crystal, space group, system, experiment, theory, result
TiP2Se3S3, "P-1, #2", -, -, HSE, calculated Eg^dir 2.08 eV
TlBaLuF6, "P-6, #174", -, -, r²SCAN, density 7.58 g/cm³; energy relative to competing phases 51 meV/atom; cohesive energy of the solid 5.27 eV atom⁻¹
NiFe2TiO6, R-3, -, -, r2SCAN+rVV10, maximum atomic magnetic moment μ_max 3.70 Bohr magnetons; net magnetization 0.00 T; E(lowest non-FM order) − E(FM) -263 meV per magnetic atom
TlPd2Se3, P-3m1, -, -, r2SCAN+rVV10, net magnetization 0.00 μ_B/atom
AgAuIn2Te4, Pbam, -, -, HSE, calculated Eg^dir 1.03 eV
Mn3RhN, "P-4m2, #115", -, Mn3RhN (Pm-3m): volume 12.19 Å³/atom (diffraction), GGA-PBE, average volume per atom 11.6 A^3/atom
LaMn2Si2, "I4/mmm, #139", -, "saturation moment per atom 0.616 μB (ThCr2Si2 type, powder, 4.2 K, at 20 kOe, Faraday method)", r²SCAN, net magnetization 0.00 μ_B/atom
GdZr2B6, "P6/mmm, #191", -, -, r²SCAN, density 6.82 g/cm³; cohesive energy of the solid 6.73 eV atom⁻¹; DOS(EF) 0.16 per eV per atom
CsCu2VSe4, Ama2, -, -, GGA-PBE, average volume per atom 28.0 A^3/atom
CsZn2(BO3)F2 (cesium zinc borate fluoride), "P321, #150", -, -, r2SCAN+rVV10, formation energy from the elements -2.39 eV atom⁻¹
Rb2LiGdCl6, "Fm-3m, #225", -, -, r2SCAN+rVV10, formation energy from the elements -2.46 eV atom⁻¹
Be2SiON2, Cmc21, -, -, "r2SCAN, harmonic", "lowest Γ-point optical phonon frequency (r2SCAN, negative if imaginary) 259 cm⁻¹; ω_min at cell-doubling q-points (r2SCAN, negative if imaginary) 135 cm⁻¹; phonon ω_min (r2SCAN, negative if imaginary, else 0) 0 cm⁻¹; highest r2SCAN phonon frequency 1109 cm⁻¹; mean vibrational frequency from the r²SCAN functional 624 cm⁻¹; r2SCAN ratio of the top to the bottom of the first phonon gap (1 if gapless) 1"
CsTlHfO3, Cmcm, "gap: HSE06, wavelength: 589, thickness: 500", -, "r2SCAN with independent particles and HSE06's gap, at 589 nm", n at 589 nm (for ħω < direct Eg) 1.99; birefringence at 589 nm (if below the direct band gap) 0.022
Y(OH)F2·H2O, "C2/m, #12", -, -, r²SCAN, r2SCAN high-frequency relative permittivity 2.54
NaBiO3, Pnna, -, -, r²SCAN, net magnetization 0.00 μ_B/atom
NaAgPdBr6, "R3, #146", -, -, r2SCAN+rVV10, formation energy from the elements -0.64 eV atom⁻¹
Sn3As4, "P-43m, #215", -, -, r2SCAN+rVV10, density 5.65 g/cm³; energy relative to competing phases 14 meV/atom; cohesive energy of the solid 3.30 eV atom⁻¹
Mn2Tc3O8, "R3m, #160", -, -, r2SCAN+U, maximum atomic magnetic moment μ_max 3.96 Bohr magnetons; net magnetization 0.00 T; E(lowest non-FM order) − E(FM) -25 meV per magnetic atom
MnGaO2(OH)2, "Fdd2, #43", -, -, r2SCAN+U, calculated band gap 1.56 eV
LiCdP, "P6_3mc, #186", -, "LiCdP (half-Heusler, F-43m): band gap 1.3 eV", HSE, calculated Eg^dir 1.15 eV
LuNiO3 (lutetium nickelate), "P-1, #2", -, "LuNiO3 (monoclinic P21/n, P21/c): ordered moment 1.4 μB (for Ni, larger-moment Ni site, charge-ordered)", r2SCAN+U, maximum atomic magnetic moment μ_max 1.14 Bohr magnetons; modulus of the electron spin polarization P(EF) 100 %
Gd2CuZn, "Fm-3m, #225", -, -, GGA-PBE, density 8.12 g/cm³; energy relative to competing phases 25 meV/atom; cohesive energy of the solid 3.27 eV atom⁻¹; DOS(EF) 0.76 per eV per atom
SrFeO4 (strontium ferrate(VI)), "I4_1/amd, #141", -, -, r2SCANh, net magnetization 0.00 μ_B/atom
Ba2Cd2Sb3, "C2/m, #12", -, -, HSEsol, calculated band gap 0.48 eV
KIrO3, Cmcm, -, -, r²SCAN, calculated band gap 0.00 eV
elpasolite-type (NH4)2NaCrF6, -, -, -, r²SCAN, density 2.46 g/cm³; energy relative to competing phases -1 meV/atom; cohesive energy of the solid 3.79 eV atom⁻¹
KSiO2(OH), "P2_1, #4", -, -, HSE, calculated band gap 6.59 eV
PtBiSb, "P2_13, #198", -, -, r2SCAN+rVV10, average volume per atom 24.0 A^3/atom
RbMn2I5, "C2, #5", -, -, r²SCAN, density 3.97 g/cm³; cohesive energy of the solid 2.70 eV atom⁻¹
Gd2Ni5Cu8Al4, "C2/m, #12", -, -, r²SCAN, average volume per atom 13.6 A^3/atom
LiAlB8, Cmmm, -, -, GGA-PBE, net magnetization 0.00 μ_B/atom
BaZnIn, "P6_3/mmc, #194", -, -, r²SCAN, average volume per atom 32.2 A^3/atom